At the DFT (PBE) level, K4ZnSb2 (C2221) (remark: doubtful: it includes the strain energy of another functional's geometry) shows a ΔE_f of -0.43 eV atom⁻¹.

According to DFT (PBEsol), a sheet of Ga6TeSe3S2 (remark: doubtful) has an ionization potential of 5.93 eV.

According to SevenNet-l3i5 (machine-learned potential), Ag2CMg2O (R3m) (biaxial ε_∥ = +1.6%, (0001) plane) has a cell volume per atom of 16.4 Å³/atom.

At the DFT (PBEsol) level, HfO6Sr2Ti (Pmm2) (biaxial ε_∥ = +1.5%, (100) plane) shows a lattice parameter a of 3.974 angstrom, a unit-cell edge length b of 8.052 angstrom, a cell length c of 4.119 angstrom, a ρ_calc of 6.270 g/cm3, a ⟨d_NN⟩ of 2.086 angstrom and a minimum distance from Hf to its nearest neighbors of 1.998 angstrom.

According to SCAN, Cs2F6Pd (Fm-3m) (-1% [111] uniaxial strain) has a theoretical min. direct gap of 3.001 eV.

According to DFT (PBEsol), MnP-type nickel monosilicide (Pnma) (biaxial ε_∥ = +1.2%, (001) plane) has a DOS within ~0.2 eV of E_F of 0.245 states/eV per atom, a total energy per atom referenced to zero strain of 3.004 meV/atom and an average in-plane normal stress (+ tensile, − compressive) of 3.523 GPa.

According to DFT (PBE), Lu3Fe6Ni2Al (P63/mmc) has a cell volume per atom of 14.7 Å³/atom.

At the DFT (PBEsol) level, Ag5InSbSn (Pmm2) (biaxial ε_∥ = -3%, (001) plane) shows a DOS within ~0.2 eV of E_F of 0.312 states/eV per atom, a total energy per atom referenced to zero strain of 5.598 meV/atom and an average in-plane normal stress (+ tensile, − compressive) of -0.977 GPa.

At the DFT (PBEsol) level, Co3Mn (Pm-3m) (constrained to the MnZn3 lattice) shows a ⟨d_NN⟩ of 2.642 angstrom and a ⟨d⟩ from the Co site to its 12 NNs of 2.642 angstrom.

At the PBE+D3(BJ) level, RbPb2I5 (I4/mcm) (remark: doubtful) shows an average electron effective mass of 0.37 m₀.

According to PET-MAD-S 1.6+D3(BJ) (machine-learned potential), AlB7N8 (Imm2) has a ΔE_f of -1.15 eV atom⁻¹.

At the PET-OMat-S (machine-learned potential) level, K2MoO6Os (P4/mmm) (remark: without LO-TO splitting) shows a highest-frequency Γ mode without LO–TO splitting of 648 1/cm.

At the DFT (PBEsol) level, C2CuGaO6 (R-3) (remark: without LO-TO splitting) shows a highest-frequency Γ mode without LO–TO splitting of 1384 1/cm.

At the r2SCAN meta-GGA level, AuCu5Sn6 (P-3m1) shows a cell volume per atom of 19.3 Å³/atom.

At the DFT (PBE) level, a two-dimensional (2D) nanosheet of PbI2 (plumbous iodide) shows an ionization potential of 6.45 eV.

According to CHGNet 0.3.0 (machine-learned potential), CdNiO6Ti2 (R3) has a G_VRH of 43.77 GPa, a Hill Young's modulus E_H of 117.9 GPa, an elastic modulus C11 of 234.7 GPa, an elastic modulus C12 of 129.1 GPa, an elastic modulus C13 of 80.48 GPa and an elastic modulus C33 of 155.7 GPa.

According to DFT (PBE), a two-dimensional (2D) nanosheet of PtSe2 (platinum(IV) selenide) (constrained to the HfSe2 lattice) has an average electron effective mass of 0.29 m₀.

When unstrained SnO2 (rutile, P42/mnm) is measured, the highest zone-centre phonon is 777 cm⁻¹ (single crystal, B2g mode). At the DFT-LDA level, tetragonal rutile tin(IV) oxide ((001) biaxial strain, ε_∥ = +3%, ε_⊥ = 0) (remark: without LO-TO splitting) shows a highest-frequency Γ mode without LO–TO splitting of 682 1/cm.

At the MACE-MPA-0 (machine-learned potential) level, FeMnPt2 (I-4m2) (-1% [001] uniaxial strain) shows a total energy per atom referenced to zero strain of 0.741 meV/atom and an axial stress under uniaxial loading (tensile positive) of -1.640 GPa.

According to CHGNet 0.3.0 (machine-learned potential), As2Ga3P (P3m1) (sheared by +0.75% between the [0001] and [1-100] axes) has a total energy per atom referenced to zero strain of 0.005 meV/atom and a shear stress σ_s of 0.028 GPa.

At the DFT (PBE) level, alpha-caesium tin iodide (Pm-3m) (remark: doubtful: it includes the strain energy of another functional's geometry) shows a ΔE_f of -1.07 eV atom⁻¹.

According to DFT (PBEsol), Cu2GaScSe4 (I-4) has a ΔE_f of -0.69 eV atom⁻¹.

According to DFT (PBEsol), AsGa4P3 (Amm2) (+2.25% [100] uniaxial strain, lateral dimensions fixed) (remark: doubtful) has a static k value of 13.7.

At the DFT (PBE) level, PbS5Sn4 (I4/mmm) shows a ΔE_f of -0.45 eV atom⁻¹.

According to DFT (PBEsol), Co2OTe (P3m1) (+3.6% [11-20] uniaxial strain) has a lattice parameter a of 3.392 angstrom, a cell length c of 5.752 angstrom, a ρ_calc of 7.369 g/cm3, a ⟨d_NN⟩ of 2.007 angstrom, a minimum distance from O to its nearest neighbors of 1.821 angstrom and a longest O–neighbour distance in the first coordination sphere of 1.995 angstrom.

According to r2SCAN meta-GGA, GePd4Si (P-6m2) (constrained to the Ni4GeSi lattice) has a DOS within ~0.2 eV of E_F of 0.305 states/eV per atom.

According to vdW-DF-cx, Na2NiO2 (Immm) has an energy difference ΔE with respect to the P-3m1 phase of -296.2 meV/atom.

As measured, InP (F-43m) has a volume of 25.03 Å³/atom (diffraction). At the revPBE level, cubic indium monophosphide (F-43m) shows a cell volume per atom of 27.0 Å³/atom.

According to r2SCAN+D3(BJ), a two-dimensional (2D) nanosheet of Ga4S2SeTe (in-plane ε_xx = ε_yy = +4%) (remark: doubtful) has an electron affinity (EA) of 4.54 eV.

At the DFT (PBEsol) level, a two-dimensional (2D) nanosheet of S4SnV (in-plane ε_xx = ε_yy = +1%) shows a DOS within ~0.2 eV of E_F of 0.415 states/eV per atom, a DOS spin polarization near E_F of 53.83 %, a maximum site-projected spin moment of 0.623 Bohr magnetons, a total energy per atom referenced to zero strain of 1.921 meV/atom and a mean in-plane 2D stress (positive = tensile) of 0.867 N/m.

At the RPBE level, O8Si3Sn (C2) shows a theoretical min. direct gap of 3.810 eV.

Experiment gives unstrained GaInO3 (P63/mmc) a volume of 11.42 Å³/atom (diffraction). According to r2SCAN meta-GGA, GaInO3 (R32) (+0.75% [0001] uniaxial strain) has a cell volume per atom of 11.3 Å³/atom.